Simulation summary

r2SCAN+D3(BJ) run on tetradymite (Bi2Te2S) (R-3m) finished: lattice constant a = 4.255 Å, unit-cell edge length c = 30.44 Å, mass density = 7.362 g/cm^3, mean nearest-neighbour distance = 3.015 Å; vs expt.: a = 4.238, c = 29.589 Å (tetradymite), density 7.3 g/cm³ (tetradymite, natural mineral)
GGA-PBEsol run on monoclinic La5Si2O12 (C2/m) finished: cell volume per atom = 14.1 A^3/atom
GGA-PBEsol run on tetragonal AgPtHf4 (P4/mmm) finished: cell volume per atom = 19.4 A^3/atom
HSE run on rhombohedral Ga2CaSb2O7 (R32) finished: calculated lowest direct band-gap energy E_dir = 4.579 eV
optB86b-vdW run on monoclinic WMoTi4C4 (Pm), +1.5% biaxial strain parallel to (001) finished: average DOS within approximately ±0.2 eV of the Fermi level = 0.425 states/eV per atom
HSE run on rhombohedral BiZn3Sr3As2H3 (R3), at 2.5 gigapascals finished: min. optical phonon freq. at Γ (imag. as negative) = 72.28 cm-1
HSE run on LaCoNiB2 (I-4m2) finished: calculated band gap = 0.00 eV
optB88-vdW run on tetragonal W2V (I4/mmm), under +4.5% shear between [001] and [110] (remark: without LO-TO splitting) finished: highest Γ-point phonon frequency = 303 cm-1
GGA-PBEsol run on monoclinic ScLiSSe (Cc) finished: compression modulus = 35 GPa
MACE-MPA-0 (machine-learned potential) run on tetragonal Al2ZnW (I4/mmm) finished: VRH shear modulus G = 59.21 GPa, Young's modulus (Voigt–Reuss–Hill average) = 156.9 GPa, stiffness matrix element C11 = 173.9 GPa, stiffness matrix element C12 = 165.3 GPa, stiffness matrix element C13 = 80.89 GPa, stiffness matrix element C33 = 352.5 GPa
HISS run on Nb2V3Al (R-3m) finished: cell volume per atom = 14.9 A^3/atom
GGA-PBEsol run on purple plague (Al2Au) finished: average DOS within approximately ±0.2 eV of the Fermi level = 0.303 states/eV per atom, average electron speed at the Fermi level = 10.98 10⁵ m/s
GGA-PBEsol run on CdGa2O4 (P-42m), +2.4% biaxial strain in the (001) plane, other dimensions held (remark: without LO-TO splitting) finished: highest Γ-point phonon frequency = 638 cm-1
HSE run on rhombohedral CuCo3Ca2 (R-3m), constrained to the Ca2Co3Au lattice (remark: without LO-TO splitting) finished: highest Γ-point phonon frequency = 232 cm-1
TM run on rhombohedral V2Ba3O8 (R-3m), -0.5% biaxial strain parallel to (0001) finished: calculated lowest direct band-gap energy E_dir = 4.012 eV; vs expt.: unstrained V2Ba3O8 (R-3m): band gap 3.8 eV (powder, diffuse reflectance)
GGA-PBEsol run on MgB2S4 (I4/m) finished: heat of formation = -0.67 eV atom⁻¹